Simulation summary

* Li₃ScBi₂ [P-3m1]: DFT-HSE06 heat of formation -0.7 eV per atom
* Zr₂VAl₃ [R-3m], under uniaxial strain of +1.2% in the [0001] direction: PBEsol+DMFT maximum long-time d-shell magnetic moment in the paramagnetic phase 0.966 μ_B, maximum instantaneous local moment of a d shell 2.157 μ_B, quasiparticle mass enhancement factor m*/m_b 1.469
* LuLaN₂ [R-3m]: SevenNet-l3i5 (machine-learned potential) elastic constant C44 67.38 GPa, Poisson's ratio from the Hill-averaged bulk and shear moduli 0.273, polycrystalline P-wave velocity 5.216 km s⁻¹, transverse acoustic velocity v_T in polycrystalline form 2.913 km s⁻¹, Debye temperature (elastic) 383.9 K
* lithium tetrafluoroaurate [I4/mcm]: DFT (LDA) hole effective mass m_h* harmonically averaged over directions 1.881 m_0, elastic constant C11 -31.77 GPa, elastic constant C12 171.5 GPa, elastic constant C13 47.30 GPa, elastic constant C33 155.3 GPa
* titanium dioxide-II, shear strain of +5.4% between the [001] and [100] directions: DFT-HSE06 computed lowest direct band-gap energy E_dir 4.225 eV [observed: unstrained TiO2 (anatase, I41/amd): smallest direct gap = 3.98 eV (experiment quoted from earlier work)]
* hexagonal tungsten carbide [P-6m2], under uniaxial strain of +0.8% in the [0001] direction: DFT-r2SCAN lowest Γ-point phonon frequency excluding acoustic modes (imaginary reported as negative) 552.7 cm-1
* La₃LuS₄TeSe [P1]: SG4 heat of formation -1.9 eV per atom
* SrBi₂Sc₂O₇ [R32]: DFT-r2SCAN (remark: without LO-TO splitting) highest-frequency Γ mode without LO–TO splitting 780 cm-1
* CsAgCdO₂ [C2/m]: r2SCAN+rVV10 hole effective mass m_h* harmonically averaged over directions 1.485 m_0
* ZrNiSi [Imma]: DFT-HSE06 bulk modulus 179 GPa
* hexagonal close-packed titanium, under uniaxial strain of -1% in the [11-20] direction: MEAM (force field) E(ε) − E(0) 0.694 meV/atom, uniaxial stress (tension positive) -1.278 GPa
* TiAu2In [Fm-3m]: DFT-PBEsol heat of formation -0.3 eV per atom
* NaAlHf₂O₆ [R3]: MACE-MPA-0+D3(BJ) (machine-learned potential) elastic constant C44 84.98 GPa, maximum phonon frequency at Γ (simulation cell) 790.3 cm-1, Poisson's ratio from the Hill-averaged bulk and shear moduli 0.265, polycrystalline P-wave velocity 6.113 km s⁻¹, transverse acoustic velocity v_T in polycrystalline form 3.457 km s⁻¹, Debye temperature (elastic) 507.4 K
* Mg₂Hg₂Se₃Te [R3m], (11-20) plane strained biaxially by +2%, remaining dimensions unchanged: DFT-r2SCAN computed energy band gap 0.3 eV
* Ti₄WGa₃ [P4/mmm]: DFT-r2SCAN ρ 7.758 g cm⁻³, average nearest-neighbour interatomic distance 2.722 Å, cell parameter a 3.285 Å, unit-cell parameter c 11.60 Å, Ga-site bond length averaged over the 14 nearest neighbours 2.916 Å
* Ca₂AuGa₃ [Cm]: DFT-r2SCAN λ_e-ph 0.404, electronic mean free path at T = 300 K 7.198 nm
* LiAgGa₂S₄ [I-42m], biaxially strained by +1.2% in the (001) plane: HISS lowest Γ-point phonon frequency excluding acoustic modes (imaginary reported as negative) 67.47 cm-1
* AlZn [Cm]: r2SCAN+SOC D(E) averaged from about 0.2 eV below to about 0.2 eV above E_F 0.293 states/eV per atom
* TiPt₃ [I4/mmm]: AM05 heat of formation -0.8 eV per atom
* In₂SnS₅ [P1]: DFT (LDA) computed lowest direct band-gap energy E_dir 1.207 eV
* MgZn3Se3Te [Amm2]: DFT-r2SCAN volume 25 Å3/atom
* BaPt3 [R-3m]: DFT-r2SCAN heat of formation -0.7 eV per atom
* TaAuAl [P4/nmm]: r2SCAN+SOC heat of formation -0.3 eV per atom
* CsSrH₂F [P4/mmm], pressurized to 1.5 GPa: PET-MAD-S 1.6 (machine-learned potential) volume 21 Å3/atom